Computed values

perovskite-type NbO3Rb in Amm2, orthorhombic (-4.5% biaxial strain parallel to (001)) was studied in DFT-PBEsol, where its cell length a equals 3.805 Å, its b-axis lattice constant equals 5.533 Å, its cell parameter along the c axis equals 6.030 Å, its D_calc equals 5.922 g cm⁻³, its avg. NN distance rNN equals 2.049 Å and its shortest O nearest-neighbour distance equals 1.854 Å. As measured, NbO3Rb (Amm2) has a = 3.991, b = 5.822, c = 5.864 Å (300 K, diffraction, on the paper's own axes).
cubic ordered Mg0.5Zn0.5Sc2O4 in F-43m, cubic (uniaxially strained by -2.4% along [001]) was studied in rigid-ion Morse (force field), where its strain energy Es equals 3.298 meV per atom and its uniaxial tensile stress (negative in compression) equals -3.571 GPa.
cubic Ba2PS6Sb in Fm-3m, cubic was studied in PET-OMAD-S (machine-learned potential), where its Voigt–Reuss–Hill shear modulus equals 37.52 GPa, its Hill-averaged Young's modulus equals 94.83 GPa, its elastic modulus C11 equals 134.9 GPa, its elastic modulus C12 equals 32.80 GPa and its elastic modulus C44 equals 30.48 GPa.
Within GW (G₀W₀@LDA), rhombohedral BaO3Ti in R3m, rhombohedral ((0001) biaxial strain, ε∥ = +4.5%, ε⊥ = 0) is found to have a computed VBM–CBM gap of 4.46 eV. Experimentally, unstrained BaO3Ti (tetragonal, P4mm) has a band gap of 3.2 eV (approximate).
orthorhombic Cu3Ni in Pmmm, orthorhombic (using the PtCu3 cell parameters) was studied in DFT-PBE, where its mean Fermi speed equals 4.445 10⁵ m/s.
Within DFT-PBEsol, MnFeCo3Pd3 in P4mm (on the lattice of MnFeCo3Ni3) is found to have a mean density of states in a window of roughly ±0.2 eV centred on EF of 1.149 states/eV per atom, a spin polarisation of the electronic states near the Fermi level of 23.75 % and a maximum local spin moment of 2.749 μB.
trigonal Hg3S2Se in P3m1, trigonal was studied in DFT (LDA), where its bulk modulus B0 equals 63 GPa.
Within PET-OMAD-S (machine-learned potential), orthorhombic S4SnTi in Imma, orthorhombic (uniaxially strained by +1% along [100]) is found to have a volume per atom of 21.2 Å3/atom.
rhombohedral ordered In0.5Al1.5O3 in R3, rhombohedral was studied in SCAN, where its orientationally averaged effective hole mass (harmonic average) equals 2.097 m_0.
cubic Ag2Cl6LiSc in Fm-3m, cubic (external pressure of 4.5 GPa) was studied in MACE-MPA-0 (machine-learned potential), where its volume per atom equals 21.3 Å3/atom.
Within DFT (r2SCAN), hexagonal AlTiW in P-6m2, hexagonal (external pressure of 2.5 GPa) is found to have a volume per atom of 15.6 Å3/atom.
Within DFT-PBE, AlIn3PAs3 in Pm (at 1.5 GPa) is found to have a cell length a of 5.939 Å, a b-axis lattice constant of 4.211 Å, a cell parameter along the c axis of 8.416 Å, a D_calc of 4.948 g cm⁻³, an avg. NN distance rNN of 2.515 Å and a shortest P nearest-neighbour distance of 2.378 Å.
Within DFT (r2SCAN), monoclinic C6Nb3Ta2V in C2/m, monoclinic is found to have a shortest V nearest-neighbour distance of 2.178 Å and a longest V bond length in the first coordination shell of 2.200 Å.
Within HSE06@PBE, Zn3S2Se in I-4m2 (-1.5% biaxial strain in the (001) plane) is found to have a computed minimum direct band gap of 2.857 eV.
2H-WSe2 in P63/mmc (-3% biaxial strain in the (0001) plane) was studied in PBE0@PBE, where its computed minimum direct band gap equals 2.833 eV. Experiment gives unstrained WSe2 (P63/mmc) a smallest direct gap of 1.69 eV (0 K, reflectance of the A exciton).
WMoS2Te2 in P-6m2 (+0.8% biaxial strain in the (0001) plane) was studied in rVV10, where its strain energy Es equals 1.404 meV per atom and its average in-plane stress (σxx + σyy)/2 (tensile > 0) equals 1.349 GPa.
Within DFT-PBE, sanmartinite (O4WZn) (+1% biaxial strain parallel to (100)) is found to have a cell length a of 4.696 Å, a b-axis lattice constant of 5.877 Å, a cell parameter along the c axis of 5.028 Å, a D_calc of 7.498 g cm⁻³, an avg. NN distance rNN of 1.896 Å and a shortest W nearest-neighbour distance of 1.814 Å. In experiments on O4WZn (P2/c), a = 4.693, b = 5.721, c = 4.928 Å (diffraction, on the paper's own axes). In experiments on unstrained O4WZn (wolframite, P2/c), the density is 7.872 g/cm³ (298 K, X-ray diffraction).
Within WC, tetragonal Co7W in P4/mmm, tetragonal is found to have a magnetic moment of 0.99 μB per atom.
CdAl2SnO6 in P-6m2 was studied in SCAN, where its mean density of states in a window of roughly ±0.2 eV centred on EF equals 0.102 states/eV per atom.
orthorhombic Pb4PtRh in Cmme, orthorhombic (uniaxially strained by +1% along [100]) was studied in DFT-PBE, where its cell length a equals 5.958 Å, its b-axis lattice constant equals 9.784 Å, its cell parameter along the c axis equals 9.792 Å, its D_calc equals 13.11 g cm⁻³, its avg. NN distance rNN equals 2.956 Å and its shortest Pt nearest-neighbour distance equals 2.979 Å.
A 2D slab of ordered Cd0.75Zn0.25Cl2 was studied in DFT (r2SCAN), where its EA equals 3.15 eV.
A sheet of ZrNCl (+1.5% uniaxial strain in its plane, at right angles to a shortest lattice vector) was studied in DFT-PBEsol (remark: without LO-TO splitting), where its highest optical phonon frequency at Γ equals 658 cm⁻¹.
Within PET-OMAD-S (machine-learned potential), monoclinic ordered Ga0.2In0.8As in Cm, monoclinic is found to have a volume per atom of 27.1 Å3/atom.
Within DFT (r2SCAN), SnGeTe2 in P4/mmm is found to have a cell length a of 4.371 Å, a cell parameter along the c axis of 6.180 Å, a D_calc of 6.279 g cm⁻³, an avg. NN distance rNN of 3.090 Å, a shortest Te nearest-neighbour distance of 3.090 Å and a longest Te bond length in the first coordination shell of 3.091 Å.